First-principles data

Compound  Space group  Case  Functional  Result  measured
chalcopyrite AgInSe2  I-42d  -  DFT (LDA)  volume 26.7 Å³ per atom  volume 27.00 Å³/atom (diffraction)
PbSnSe₂(11-20) slab  R-3m, No. 166  6.4 Å thick  DFT-PBEsol  mean distance to the nearest neighbour 2.885 Å; distance between the film's outermost nuclei 4.077 Å; shortest distance between two atoms 2.828 Å  -